{"formula": "delafossite cuprous ferrite", "sg": "R-3m", "xc": "hybrid DFT (HSE06)", "remark": "without scattering by spins", "lattice thermal conductivity along a at 300 K by the Boltzmann equation in HSE06 [W/(m K)]": 17.87, "lattice thermal conductivity along b at 300 K by the Boltzmann equation in HSE06 [W/(m K)]": 17.87, "lattice thermal conductivity along c at 300 K by the Boltzmann equation in HSE06 [W/(m K)]": 36.28, "mean lattice thermal conductivity with one isotope of each element at 300 K by the Boltzmann equation in HSE06 [W/(m K)]": 24.37, "lattice thermal conductivity in its best direction at 300 K by the Boltzmann equation in HSE06 [W/(m K)]": 36.28, "lab value": "thermal conductivity 8.6 W/(m K) (301 K), thermal conductivity 6 W/(m K) (304 K)"}
{"formula": "molybdenum boride Mo7B3", "sg": "P63mc", "xc": "DFT (r2SCAN)", "resistivity at 300 K of a square wire 8 nm wide in r2SCAN, with any correction for spin-orbit coupling [μΩ cm]": 150.3, "Drude lifetime of the electrons at 300 K in r2SCAN, with any correction for spin-orbit coupling [fs]": 4.0, "phonon-limited resistivity at 77 K by Ziman's formula in r2SCAN, with any correction for spin-orbit coupling [μΩ cm]": 20.75, "plasma energy in r2SCAN, with any correction for spin-orbit coupling [eV]": 3.04, "rise of the phonon-limited resistivity with temperature at 300 K in r2SCAN, with any correction for spin-orbit coupling [% per K]": 0.371, "ratio of the highest to the lowest resistivity by direction in r2SCAN, with any correction for spin-orbit coupling": 1.02}
{"formula": "Zn4TlP3", "sg": "R-3m", "xc": "r²SCAN+rVV10", "net moment [μB per atom]": 0.00}
{"formula": "Zr3Cu4Ga4 intermetallic", "sg": "Immm", "xc": "r²SCAN with the coupling to phonons", "Sommerfeld coefficient γ in r2SCAN, with any correction for spin-orbit coupling [mJ/(mol K²)]": 9.93}
{"formula": "ordered AgIn0.5Al0.5O2", "sg": "P-3m1", "xc": "an optimally tuned hybrid with spin-orbit coupling", "computed band gap [eV]": 2.88}
{"formula": "titanium orthosilicate", "sg": "I41/amd", "xc": "hybrid DFT (HSE06)", "net moment [μB per atom]": 0.00}
{"formula": "sinoite (disilicon dinitride oxide)", "xc": "DFT (r2SCAN)", "shear modulus [GPa]": 102, "Young's modulus [GPa]": 244, "lab value": "shear modulus 100 GPa (ceramic, 99.6% dense), Young's modulus 220 GPa (ceramic, hot-pressed)"}
{"formula": "W6Mo intermetallic", "sg": "R-3", "xc": "the bands' velocities (r²SCAN, with PBEsol's spin-orbit correction)", "plasma energy in r2SCAN [eV]": 6.30}
{"formula": "Tb2OCl3", "sg": "C2/m", "xc": "r²SCAN+rVV10", "density [g/cm³]": 5.60, "energy above competing phases [meV/atom]": 2}
{"formula": "CaHgO2", "sg": "R-3m", "xc": "DFT (r2SCAN)", "shear modulus [GPa]": 17, "Young's modulus [GPa]": 47}
{"formula": "lead titanium oxide Pb2Ti3O8", "sg": "Cmc21", "xc": "DFT (r2SCAN)", "volume [Å³ per atom]": 14.3}
{"formula": "Ca3Mn2Si3O12", "sg": "I41/a", "xc": "r²SCAN+U", "bulk modulus [GPa]": 149}
{"formula": "FeSi-type RuSi", "sg": "P213", "case": "share: 10", "xc": "HSE06 with 10% exact exchange", "band gap by HSE06 with 10% exact exchange [eV]": 0.40, "lab value": "band gap 0.31 eV (activated resistivity)"}
{"formula": "barium manganese tantalate", "sg": "P-3m1", "xc": "r²SCAN+U", "computed band gap [eV]": 2.60}
{"formula": "Li2Cu7Ga3 intermetallic", "sg": "I4/mmm", "xc": "DFT (r2SCAN)", "net moment [μB per atom]": 0.00}
{"formula": "lanthanum gallium garnet", "sg": "Ia-3d", "xc": "TASK", "computed excess of the least direct gap over the band gap in TASK [eV]": 0.00}
{"formula": "ScFe2", "sg": "Fd-3m", "xc": "DFT (r2SCAN)", "largest atomic moment [μB]": 2.46, "magnetisation [T]": 0.89, "size of the spin polarisation at Fermi level [%]": 30, "lead of parallel spins over the best other order [meV per magnetic atom]": 151, "lab value": "ScFe2 (P63/mmc): net moment 0.967 μB/atom (at 4.2 K, by magnetometry)"}
{"formula": "ordered Mg0.5Zn0.5S", "sg": "P-4m2", "xc": "r²SCANh, of the electrons alone, at long wavelengths", "birefringence": 0.027, "refractive index": 2.095}
{"formula": "Rb2PaF7", "sg": "C2/c", "xc": "r²SCAN+rVV10", "density [g/cm³]": 5.50, "energy above competing phases [meV/atom]": -35, "cohesive energy [eV/atom]": 5.27}
{"formula": "silver cadmium aluminum sulfide AgCd2AlS4", "sg": "I-42m", "case": "temperature: 300, grain: 20, mass of: Cd, mass: 200.6", "xc": "Boltzmann equation in the hybrid HSE06, with Cd's mass set to 200.6", "share of the lattice thermal conductivity that is tunnelling between modes at 300 K by the Boltzmann equation in HSE06, with one element's mass changed [%]": 2.76, "share of the heat-carrying phonons' scattering that is by four-phonon collisions at 300 K by the Boltzmann equation in HSE06, with one element's mass changed [%]": 24.0, "free path beyond which half of the heat is carried at 300 K by the Boltzmann equation in HSE06, with one element's mass changed [nm]": 111.5, "lattice thermal conductivity along a at 300 K by the Boltzmann equation in HSE06, with one element's mass changed [W/(m K)]": 3.03, "lattice thermal conductivity along b at 300 K by the Boltzmann equation in HSE06, with one element's mass changed [W/(m K)]": 3.03, "lattice thermal conductivity along c at 300 K by the Boltzmann equation in HSE06, with one element's mass changed [W/(m K)]": 2.76}
{"formula": "LaI2Br(001) surface", "sg": "Cmc21", "xc": "r²SCAN+rVV10", "surface energy [J/m²]": 0.22}
{"formula": "Y4ZrRh5", "sg": "P4/mmm", "case": "(105) surface", "xc": "DFT (r2SCAN)", "surface energy [J/m²]": 1.41}
{"formula": "Ti2MoGe2", "sg": "P4/mbm", "xc": "DFT (PBEsol)", "rise of the highest Raman-active line for 1% of linear compression [cm⁻¹]": 18.2}
{"formula": "lanthanum cobalt manganite(112) surface", "sg": "C2/m", "xc": "DFT (r2SCAN)", "surface energy [J/m²]": 1.22}